Simulation summary

K4Pu3HfTe8 in R-3m | r²SCAN+rVV10 | average volume per atom 35.4 A^3/atom
VFe4Ge in C2/m | r2SCAN | average volume per atom 12.3 A^3/atom
SrMn2O6 in P-31m | r²SCAN+U | average volume per atom 12.6 A^3/atom
CsHgCrBr6 in P312 | r²SCAN+U+rVV10 | average volume per atom 36.7 A^3/atom
Na2PaUS6 in P2_1/c | r2SCAN | average volume per atom 24.5 A^3/atom
CaFeP2O7 in P2_1/c | r²SCAN+U | average volume per atom 11.9 A^3/atom
Rb2Pu2O7 in Imma | r2SCAN | average volume per atom 17.5 A^3/atom
K2BaNb2O7 in I4/mmm | r2SCAN | average volume per atom 14.8 A^3/atom
RuPd7 in Fm-3m | r2SCAN | average volume per atom 14.9 A^3/atom
Ti4C2S in Cmcm | r2SCAN | average volume per atom 12.3 A^3/atom
Zr2PtAu in P21/m | r2SCAN | average volume per atom 19.8 A^3/atom
Cr5O12 in Pbcn | r²SCAN+U | average volume per atom 11.9 A^3/atom
CrNi14Rh in Amm2 | r2SCAN | average volume per atom 10.9 A^3/atom
MgIn4Bi in Cmcm | r2SCAN | average volume per atom 27.1 A^3/atom
YSc14Zr in P4/mmm | r2SCAN | average volume per atom 25.4 A^3/atom
BaPb2AtF5 in P4/nmm | r2SCAN | average volume per atom 20.8 A^3/atom
ZrTa6Sn6 in P6/mmm | r2SCAN | average volume per atom 20.8 A^3/atom
Na2CaNpCl8 in P2/m | r²SCAN+U | average volume per atom 28.4 A^3/atom
SrMgAg4Ga2 in R-3m | r2SCAN | average volume per atom 20.5 A^3/atom
Cu9Ga2Al in P4/mmm | r2SCAN | average volume per atom 12.1 A^3/atom
Ta4Ni5Sn5 in I-4 | r2SCAN | average volume per atom 18.5 A^3/atom
SrCaCuF6 in C2/c | r²SCAN+U | average volume per atom 15.4 A^3/atom
MoHC2O3Cl6 in P-1 | r²SCAN+U+rVV10 | average volume per atom 19.4 A^3/atom [observed: volume = 19.58 Å³/atom (100 K, diffraction)]
FrCaPS4 in P21/m | r²SCAN+rVV10 | average volume per atom 27.3 A^3/atom
Ca4PtCu in C2/c | r2SCAN | average volume per atom 28.8 A^3/atom
Sc8SiTe4Se3 in R-3m | r2SCAN | average volume per atom 22.9 A^3/atom
ScAsTe in Pnma | r2SCAN | average volume per atom 22.5 A^3/atom
CaLa2ZrO6 in R3 | r2SCAN | average volume per atom 15.0 A^3/atom
VW5Al2 in P-4m2 | r2SCAN | average volume per atom 15.1 A^3/atom
RbCaNdCl6 in P-31c | r²SCAN+rVV10 | average volume per atom 33.3 A^3/atom
Sr2Au12Zn5 in R-3m | r2SCAN | average volume per atom 18.9 A^3/atom
Nb2Zn3Ga in R-3m | r2SCAN | average volume per atom 14.9 A^3/atom